## PbZnTe2 (#115)
PBEsol+U results
low-frequency dielectric constant: 14

## TlAg3Se2 (C2/m), -2.4% biaxial strain in the (001) plane
PBE results
theoretical band gap: 0.3 eV

## NiPt (#187), under uniaxial strain of +2.4% in the [0001] direction
MEAM (force field) results
volume: 13 Å³ per atom

## WMoO6 (Imma), +0.5% biaxial strain in the (100) plane
PBE0@PBE results
theoretical band gap: 2.4 eV

## Cd2Hg2SeTe3 (#25)
SevenNet-0 (machine-learned potential) results
remark: without LO-TO splitting
highest Γ-point phonon frequency: 149 cm-1

## Al2InN3 (#164)
LDA results
electron effective mass: 0.35 m_e

## InLaNb2O7 (#119)
SevenNet-l3i5 (machine-learned potential) results
remark: without LO-TO splitting
highest Γ-point phonon frequency: 805 cm-1

## CsAuBr3 (#12)
PBE results
formation energy: -1.0 eV/atom

## SnPb (#225), in the unit cell of SnSb
PET-OMAD-S (machine-learned potential) results
incompressibility: 65 GPa

## ordered In0.75Al0.25P (#215), -2.4% (001) biaxial strain
r²SCAN results
theoretical E_g^dir: 1.754 eV
measured: In0.75Al0.25P (alloy, P63mc): band gap 2.05 eV (nanostructure, 300 K, cathodoluminescence)

## AgZn (#123), [110]–[001] shear strain: +1.5%
LDA+SOC results
average DOS within approximately ±0.2 eV of the Fermi level: 0.241 states/eV per atom
mean Fermi speed: 14.33 10⁵ m/s

## Ca2ScVO6 (I4/m), +2% biaxial strain in the (001) plane, other dimensions held
HSE06 results
theoretical band gap: 2.8 eV

## LaLu2SbO6 (#155)
AM05 results
theoretical E_g^dir: 1.046 eV

## ordered Ge0.5Si0.5O2 (#1), C2 ordering, 75% unlike pairs
HSE06@PBE results
theoretical band gap: 5.9 eV

## SnPN3 (#38)
PBE results
volume: 14 Å³ per atom

## Sr2PtTeO6 (#12)
r²SCAN results
volume: 16 Å³ per atom

## Mg2GeSiN4 (#7)
PBE results
m_h* (harmonic average over directions): 1.579 m_e

## LiVO2 (I41/amd)
PBE results
volume: 9 Å³ per atom

## CuCo2O4 (Fd-3m)
LDA results
remark: doubtful: it includes the strain energy of another functional's geometry
formation energy: -1.3 eV/atom

## ordered Mo0.4W0.6 (#12)
r²SCAN results
average DOS within approximately ±0.2 eV of the Fermi level: 0.446 states/eV per atom

## hexagonal boron nitride, under uniaxial strain of +2.4% in the [1-100] direction
rev-vdW-DF2 results
mean strain normal to the load axis: -0.190 %

## Ag3Cu3Sn2 (#6), +1.6% [001] uniaxial strain, lateral dimensions fixed
PBEsol+D3 results
average DOS within approximately ±0.4 eV of the Fermi level: 0.261 states/eV per atom

## CaCuFeF7 (#15)
PBE+U results
formation energy: -2.8 eV/atom

## CdZrO2Se (#123)
PBEsol results
average DOS within approximately ±0.2 eV of the Fermi level: 0.228 states/eV per atom

## AgBF4 (silver fluoroborate) (#63)
SevenNet-0+D3(BJ) (machine-learned potential) results
remark: without LO-TO splitting
highest Γ-point phonon frequency: 1010 cm-1

## NbWO4 (#65)
AM05 results
remark: doubtful: the average over energy may be far from the value at the Fermi level itself, and can even change the other way
average DOS within approximately ±0.2 eV of the Fermi level: 0.479 states/eV per atom

## NaScSe2 (#141)
PBE results
volume: 23 Å³ per atom

## LaIr3Ge2 (#191)
PET-MAD-S 1.6 (machine-learned potential) results
remark: without LO-TO splitting
highest Γ-point phonon frequency: 249 cm-1

## ordered PbSi0.5Ge1.5 (#8)
PET-OMat-S (machine-learned potential) results
volume: 29 Å³ per atom

## Fe2RuPd (P4/mmm)
LDA results
remark: not the ground state
theoretical band gap: 0.0 eV

## Sc2AgCuCl8 (#81), +4.5% biaxial strain parallel to (110), zero out-of-plane strain
SevenNet-l3i5 (machine-learned potential) results
strain-induced change in total energy: 4.535 meV atom⁻¹
⟨σ_∥⟩ (tension positive): 0.489 GPa

## Ga2AlAs3 (Imm2), +1% uniaxial strain along [010]
PBEsol results
remark: without LO-TO splitting
highest Γ-point phonon frequency: 353 cm-1